Calculated properties

According to DFT-PBEsol, t-zirconia (+2% isotropic strain within the (001) plane) has a volume per atom of 11 A^3/atom. In experiments on unstrained ZrO2 (P42/nmc), the volume is 11.16 Å³/atom (diffraction).